Computed values

NaCaScF6 (P3, No. 143) / DD-r²SCANH / theoretical minimum direct band gap 12.23 eV
LaInTe2 (R3m) / LDA / theoretical minimum direct band gap 1.076 eV
K3As (P63/mmc) / LDA (remark: doubtful: the gap is so narrow that the bands may be crossed or inverted) / theoretical minimum direct band gap 0.252 eV
TiPtSi (F-43m, No. 216), +1% (001) biaxial strain / GW (G₀W₀@r²SCAN) / theoretical minimum direct band gap 2.312 eV
lithium hydroselenide (LiHSe) (Cc, No. 9), uniaxial [001] strain of +1.6% / LAK / theoretical minimum direct band gap 3.437 eV
gallium monoselenide (GaSe) (Pnnm, No. 58) / r²SCAN / theoretical minimum direct band gap 1.911 eV; vs experimental value: GaSe (mixed γ-ε): smallest direct gap 2.13 eV (single crystal, 1.5 K, at zone centre, mixed γ-ε stacking, exciton series fit)
BSeF (P3m1, No. 156) / DD-PBE0 / theoretical minimum direct band gap 5.502 eV
zinc metavanadate (ZnV2O6) (C2, No. 5), under biaxial strain of +1.5% in the (100) plane, other dimensions fixed / GGA-PBEsol / theoretical minimum direct band gap 2.596 eV; vs experimental value: unstrained ZnV2O6 (C2/m): smallest direct gap 2.6 eV (powder, diffuse reflectance)
ScAuGe (F-43m, No. 216), uniaxial [111] strain of +1.6% / HSE / theoretical minimum direct band gap 1.132 eV
YScN2 (R3m, No. 160) / HSE03 / theoretical minimum direct band gap 1.438 eV
Ba4SSe3 (P4/mmm), on the lattice of Sr4SSe3 / DD-RSH-CAM / theoretical minimum direct band gap 2.982 eV
anhydrous calcium sulfate (CaSO4) (I4_1/amd, No. 141) / TPSS / theoretical minimum direct band gap 6.413 eV
Cs2KAc3Te6 (C2/m) / HSE / theoretical minimum direct band gap 2.811 eV
PtSe2I6 (P-1, No. 2) / HSE06+D3(BJ) / theoretical minimum direct band gap 1.209 eV
Ba2GeO4 (I4/mmm), on the lattice of Ba2SnO4 / sX-LDA / theoretical minimum direct band gap 3.658 eV
CsNaPH (P3m1), at 3 GPa / QSGW / theoretical minimum direct band gap 3.538 eV